{"compound": "(111) PdIn₂ surface", "space_group": "#225", "system": "18.3 Å slab", "method": "HISS", "calculated Eg [eV]": 0.00}
{"compound": "(110) AcSCl surface", "space_group": "#216", "system": "7.4 Å slab", "method": "GGA-PBEsol", "calculated minimum direct energy gap [eV]": 3.082}
{"compound": "(110) Heusler TaNi₂Ga surface", "system": "6.3 Å slab", "method": "r²SCAN+rVV10", "electron work function [eV]": 4.62}
{"compound": "Fr₂AgF₆", "space_group": "#225", "system": "neutral Fr-site vacancy, periodic cell with 36 atoms", "method": "r²SCAN", "remark": "doubtful: the average over energy may be far from the value at the Fermi level itself, and can even change the other way", "density of states within about 0.4 eV of the Fermi energy [states/eV per atom]": 0.626}
{"compound": "Hf₃Ge₂", "space_group": "#127", "system": "Sb substitutional on Hf (4-fold site), sublattice concentration 1/18", "method": "r²SCAN+SOC", "remark": "doubtful: it includes the strain energy of another functional's geometry", "energy of substitution [eV]": 2.60}
{"compound": "ZrSiC₂", "space_group": "#8", "method": "GGA-PBEsol", "density of states within about 0.4 eV of the Fermi energy [states/eV per atom]": 0.125}
{"compound": "Ga₄Al₄As₇Sb", "space_group": "#8", "system": "neutral As-site vacancy (site 3 of 7), periodic cell with 32 atoms", "method": "SCAN+rVV10", "remark": "doubtful: the moment doesn't fit the electron count, so bands are partly filled on this k-mesh", "net spin magnetisation per cell [μB]": 0.890, "largest local spin magnetic moment μ_spin [μB]": 0.074}
{"compound": "dirhodium trisulfide (Rh₂S₃)", "space_group": "#60", "system": "(010) slab, 11.9 Å slab", "method": "HISS", "valence band maximum below the vacuum level [eV]": 6.43}
{"compound": "FeCo₄", "system": "(0001) thin film, parent-cubic {111} orientation, thickness of about 8 Å, with replacement of the outermost cobalt by manganese", "method": "GGA-PBEsol", "electron work function [eV]": 3.81}
{"compound": "In3N2P", "space_group": "R3", "system": "neutral N-on-P antisite (site 2 of 2), 24-atom cell, from the pure elements", "method": "PET-MAD-S 1.6 (machine-learned potential)", "energy of formation [eV]": 0.01}
{"compound": "(110) Ta₃V₂C₅ surface", "space_group": "#139", "system": "8.7 Å slab", "method": "PET-OMAD-S (machine-learned potential)", "surface energy [J m⁻²]": 1.48}
{"compound": "SbGaTe₃", "space_group": "#11", "system": "2D sheet, 1L", "method": "HSE06+D3", "electron affinity (EA) [eV]": 4.36}
{"compound": "PtNi2Cu3", "space_group": "R-3m", "system": "(0001) surface, 12.5 Å film", "method": "r²SCAN+rVV10", "surface energy [J m⁻²]": 1.83}
{"compound": "(112̄0) Ga₃Al₂PSb₄ surface", "space_group": "#160", "system": "4.2 Å slab", "method": "HSE", "valence band maximum below the vacuum level [eV]": 5.53}
{"compound": "Cs₂CoSiO₄", "space_group": "#36", "method": "GGA-PBEsol", "largest local spin magnetic moment μ_spin [μB]": 2.346}
{"compound": "Y2Ge5", "space_group": "Pmmn", "system": "(100) surface, 7.8 Å film", "method": "r²SCAN+rVV10", "calculated Eg [eV]": 0.00}
{"compound": "MnAl", "space_group": "P4/mmm", "system": "(101) surface, 12.8 Å film", "method": "WC", "magnetic moment [μB/atom]": 1.19}
{"compound": "InAlPSb", "space_group": "R3m", "system": "(11-20) surface, 4.2 Å film", "method": "r²SCAN+rVV10", "calculated Eg [eV]": 1.91}
{"compound": "1T-hafnium(IV) selenide", "space_group": "#164", "system": "2D sheet, 1L", "method": "rev-vdW-DF2", "calculated minimum direct energy gap [eV]": 1.424, "measured": "bulk HfSe2 (1T, P-3m1): smallest direct gap = 2.02 eV (reflectivity)"}
{"compound": "Ca2Cu2Ga", "space_group": "C2/c", "system": "(100) surface, 13.7 Å film", "method": "HSE", "remark": "doubtful: it includes the strain energy of another functional's geometry", "surface energy [J m⁻²]": 0.70}
{"compound": "Mg₈Ag₆AlGa", "space_group": "#139", "method": "HSE", "density of states within about 0.4 eV of the Fermi energy [states/eV per atom]": 0.262}
{"compound": "Co₃Ga₂", "space_group": "#123", "method": "PET-OMat-S (machine-learned potential)", "enthalpy of formation [eV per atom]": -0.18}
{"compound": "FeCuO", "space_group": "P4/nmm", "method": "HSE", "remark": "not the ground state", "magnetic moment [μB/atom]": 1.36}
{"compound": "MgCdHg₂Se₄", "space_group": "#2", "method": "PET-OMat-S (machine-learned potential)", "remark": "doubtful: it relaxed to a cell whose proportions differ from the given one's by over 8%", "elastic-constant Debye temperature TD [K]": 116.2}
{"compound": "(101̄0) 2H-copper aluminum dioxide surface", "system": "4.9 Å slab", "method": "GGA-PBEsol", "calculated minimum direct energy gap [eV]": 2.342}
{"compound": "IrAsTe", "space_group": "P21/c", "method": "PET-OMAD-S (machine-learned potential)", "remark": "without LO-TO splitting", "highest optical phonon frequency at Γ [1/cm]": 268}
{"compound": "MgBeSi₂As₄", "space_group": "#82", "method": "GGA-PBEsol", "Voigt–Reuss–Hill shear modulus [GPa]": 38.12, "Hill Young's modulus EH [GPa]": 97.08, "elastic modulus C11 [GPa]": 106.8, "elastic modulus C12 [GPa]": 51.52, "elastic modulus C13 [GPa]": 54.65, "elastic modulus C33 [GPa]": 107.3}
{"compound": "SnGe₁₁", "space_group": "#157", "system": "Si substitutional on Ge (site 3 of 5), sublattice concentration 1/66", "method": "HSE", "calculated widest band gap in the vicinity of the Fermi level [eV]": 0.380, "calculated HOMO-LUMO gap [eV]": 0.380}
{"compound": "La14InAl", "space_group": "P4/mmm", "system": "neutral Al interstitial, 32-atom cell", "method": "r²SCAN", "largest displacement of a host atom [angstrom]": 1.258}
{"compound": "NiBiF₅", "space_group": "#15", "system": "S substitutional on F (site 1 of 3), sublattice concentration 1/20", "method": "PBEsol+DMFT", "remark": "not the ground state", "largest paramagnetic-state d-shell local moment at long times [μB]": 1.928, "largest unscreened (instantaneous) d-shell local moment [μB]": 1.946}
{"compound": "SrN6", "space_group": "Fddd", "system": "Si substituting for N (3-fold site), 1 in 36", "method": "r²SCAN+D4", "net spin magnetisation per cell [μB]": 1, "largest local spin magnetic moment μ_spin [μB]": 0.180}
{"compound": "(101̄0) Au₃Cu₂Zn₃ surface", "space_group": "#189", "system": "6.0 Å slab", "method": "r²SCAN", "remark": "doubtful", "density of states within about 0.2 eV of the Fermi energy [states/eV per atom]": 0.368}